Computed values

With DFT (r2SCAN), we obtain for cubic dicalcium germanide a volume per atom of 30.7 Å³ per atom. In the lab, Ca2Ge (P63mc) shows a volume of 31.39 Å³/atom (diffraction).
With rev-vdW-DF2, we obtain for GeSb2SeTe3 in R3m (-1.5% strain applied along the [11-20] axis) a lattice parameter a of 4.220 Å, a c-axis lattice parameter of 40.68 Å, a volumetric mass density of 6.236 g/cm3, a ⟨dNN⟩ of 2.925 Å, a shortest Se–neighbor distance in the first coordination shell of 2.856 Å and a longest Se–X distance (X = first-shell neighbor) of 3.129 Å.
Calculations on Rb2S (rubidium sulphide) in Fm-3m (in the unit cell of K2S) with PET-OMat-S (machine-learned potential) yield a B0 of 30 GPa.
Calculations on VCr3B3C in Amm2 ((001)-plane biaxial strain: +1.6%) with DFT-PBEsol yield a lattice parameter a of 5.857 Å, a cell parameter along the b axis of 2.981 Å, a c-axis lattice parameter of 7.661 Å, a volumetric mass density of 6.241 g/cm3, a ⟨dNN⟩ of 1.954 Å and a shortest V–neighbor distance in the first coordination shell of 2.170 Å.
With DFT-PBEsol, we obtain for LiLaZn4Ge4 in P4mm (-3% strain applied along the [110] axis) a lattice parameter a of 4.196 Å, a c-axis lattice parameter of 10.56 Å, a volumetric mass density of 6.237 g/cm3, a ⟨dNN⟩ of 2.584 Å, a shortest Ge–neighbor distance in the first coordination shell of 2.379 Å and a longest Ge–X distance (X = first-shell neighbor) of 2.593 Å.
With DFT (LDA), we obtain for W2MoTaS8 in P-6m2 a theoretical bandgap energy of 0.00 eV.
Calculations on Ag3Cu3Al2 in R-3m with PBEsol+SOC yield an electronic DOS in a window of about ±0.2 eV centered on the Fermi energy of 0.277 states/eV per atom.
Calculations on AgCuCl2 in R3m (at 6 GPa) with DFT-PBE yield a volume per atom of 19.9 Å³ per atom.